First-principles data

According to hybrid DFT (HSE06), h-TiAl2 (under biaxial strain of -2% in the (100) plane) has an atomic volume of 15.2 Å^3/atom. As measured, unstrained TiAl2 (Cmmm) has a volume of 16.09 Å³/atom (diffraction).